Simulation summary

According to DFT (PBEsol), the Mn-Cu-Cd compound MnCuCd₂ [P4/mmm] has a volume of 15.9 Å^3/atom.

At the DFT (LDA) level, NbMoS4 [P-6m2] shows a volume of 17.5 Å^3/atom.

In experiments on PtBi (P63/mmc), the volume is 22.13 Å³/atom (diffraction). At the DFT (r2SCAN) level, NiAs-type PtBi [P63/mmc] shows a volume of 23.1 Å^3/atom.

When unstrained MgGeO3 (C2/c) is measured, the volume is 10.88 Å³/atom (293 K, diffraction). At the SevenNet-l3i5 (machine-learned potential) level, magnesium metagermanate [R32] ((0001) biaxial strain, ε = +1.2%) shows a volume of 10.2 Å^3/atom.

At the rVV10 level, ZrSi₃C₂Ge₂ [P3m1] shows a volume of 15.6 Å^3/atom.

At the PET-OMat-S (machine-learned potential) level, Pt₃NiGe₂Si₂ [Pm] ([001] axis strained uniaxially by -2.4%) shows a volume of 15.2 Å^3/atom.

At the DFT (r2SCAN) level, Ti₂TaNbN₄ (titanium tantalum niobium nitride) [R3m] ((0001) biaxial strain, ε = -0.8%) shows a volume of 10.1 Å^3/atom.

Experiment gives unstrained SrRuO3 (Pnma) a volume of 12.08 Å³/atom (diffraction). According to MACE-MPA-0 (machine-learned potential), monostrontium ruthenate [I4/mcm] ((110) biaxial strain, ε = +0.5%) has a volume of 12.6 Å^3/atom.

As measured, unstrained SiO2 (C2221) has a volume of 15.08 Å³/atom (diffraction). According to DFT (PBEsol), orthorhombic tridymite (silicon(IV) oxide) [C222₁] ((100) biaxial strain, ε = -2.4%) has a volume of 14.5 Å^3/atom.

At the PBE+U level, CsAlMnO₄ (cesium aluminum manganese oxide) [Imm2] shows a volume of 18.7 Å^3/atom.

At the PW91 level, SrAl₂PbO₆ (strontium aluminum lead oxide) [P4/mmm] (at a pressure of 4 GPa) shows a volume of 10.9 Å^3/atom.

According to MACE-MPA-0 (machine-learned potential), Hf3Nb3Si2 [R32] has a volume of 17.5 Å^3/atom.

According to PBE+D3(BJ), LiYPCl [R3m] ((0001) biaxial strain, ε = +1.5%) has a volume of 21.6 Å^3/atom.

When TiSi2 (Fddd) is measured, the volume is 14.14 Å³/atom (diffraction). At the DFT (r2SCAN) level, C54 titanium disilicide [Fddd] shows a volume of 14.0 Å^3/atom.

At the GFN1-xTB (tight binding) level, WMoSe₄ (tungsten molybdenum selenide) [P6̄m2] ((0001) biaxial strain, ε = +2.25%) shows a volume of 20.1 Å^3/atom.

According to SevenNet-0 (machine-learned potential), chromium orthoniobate [Imm2] has a volume of 18.6 Å^3/atom.

According to MEAM (force field), CoNiAl2 [Cmmm] (+1% biaxial strain in the (001) plane) (remark: doubtful: it relaxed to a cell whose proportions differ from the given one's by over 8%) has a volume of 12.0 Å^3/atom.

As measured, Nb2O5 (C2/c) has a volume of 11.91 Å³/atom (diffraction). At the DFT (PBEsol) level, diniobium pentoxide [Pmm2] shows a volume of 12.3 Å^3/atom.

At the MACE-MPA-0 (machine-learned potential) level, Zr₄Co₇Ge₆ (zirconium cobalt germanide) [Im3̄m] ([001] axis strained uniaxially by +1.5%) shows a volume of 14.7 Å^3/atom.

At the DFT (PBEsol) level, CaAlGe (calcium aluminum germanide) [P6̄m2] shows a volume of 22.2 Å^3/atom.

According to DFT (PBEsol), Sn₂CSi₅ [Cmm2] ([010] axis strained uniaxially by -2.25%) has a volume of 20.0 Å^3/atom.

At the DFT (LDA) level, ScIn2P2Bi [P-6m2] shows a volume of 28.4 Å^3/atom.

At the MACE-MPA-0 (machine-learned potential) level, TiSi₃C₄ [P3m1] shows a volume of 11.3 Å^3/atom.

When unstrained NiFe (P4/mmm) is measured, the volume is 11.49 Å³/atom (diffraction). According to EAM (force field), L10 NiFe ((001) biaxial strain, ε = -4.5%) has a volume of 10.0 Å^3/atom.